| Crystal | Symmetry | System | measured | Method | Atomic volume [Å³ per atom] |
|---|---|---|---|---|---|
| Ge2Zn3As2O2 | I4/mmm | - | - | SevenNet-0 (machine-learned potential) | 16.4 |
| O6 Sm2 V1 Zn1 | P4/mmm | - | - | DFT (PBEsol) | 11.3 |
| Sn2SSe | Pmmn | - | - | DFT (PBE) | 26.3 |
| SnSiGeO6 | P1 | -1.5% biaxial strain in the (001) plane | - | PET-OMat-S (machine-learned potential) | 14.9 |
| Mg1 O2 Zn1 | P4/mmm | -4.5% uniaxial deformation along [100] | - | PET-OMat-S (machine-learned potential) | 9.7 |
| Mo1 Re1 S2 Se2 | P-6m2 | +0.75% uniaxial deformation along [11-20] | - | optB88-vdW | 19.4 |
| NbTi3Si2Ge2 | Pmmm | - | - | r2SCAN meta-GGA | 15.6 |
| N3 Nb2 V1 | P-6m2 | +2.4% biaxial strain parallel to (0001) | - | DFT (PBEsol) | 10.3 |
| Fe6 Ge1 Si1 | P4/mmm | +1% biaxial strain parallel to (001) | - | SevenNet-0 (machine-learned potential) | 11.8 |
| Al1 In1 S3 | P6_3/mmc | - | - | SevenNet-0 (machine-learned potential) | 21.2 |
| 15R-ZnS | - | +0.5% uniaxial deformation along [1-100] | unstrained ZnS (15-layer polytype, R3m): volume = 19.85 Å³/atom (diffraction) | Stillinger-Weber (force field) | 19.8 |
| Al1 Cu2 In1 S4 | I-4 | - | - | SevenNet-l3i5 (machine-learned potential) | 20.1 |
| GaAlO3 | R3 | - | - | r2SCAN meta-GGA | 9.5 |
| Co3 Ga2 Y1 | P6/mmm | - | volume = 15.18 Å³/atom (diffraction) | DFT (PBE) | 14.9 |
| Ge2 S1 Se1 | R-3m | - | - | PET-MAD-S 1.6 (machine-learned potential) | 21.2 |
| rutile (TiO2) | - | - | volume = 10.39 Å³/atom (diffraction) | GFN1-xTB (tight binding) | 9.3 |